Computed values

Calculations on CaLaO₂ (P3̄m1) with DFT-r2SCAN yield a theoretical density of 5.66 g/cc, a signed distance to the hull of all other phases (positive above) of 38 meV/atom, a cohesive energy (E_coh) of 6.03 eV atom⁻¹ and a D(EF) of 0.24 per eV per atom. With DFT-r2SCAN, we obtain for Cu₃Zn₂O₅ (P4̄m2) a magnetization M of 0.00 μB per atom. With DFT-r2SCAN, we obtain for C15 Laves phase CeIr₂ (spin-restricted) a heat of formation of -0.82 eV atom⁻¹. Calculations on Ge (I4₁/a) with DFT-r2SCAN yield a volume of 20.8 Å3/atom. Experiment gives Ge (Fd-3m) a volume of 22.64 Å³/atom (298 K, diffraction).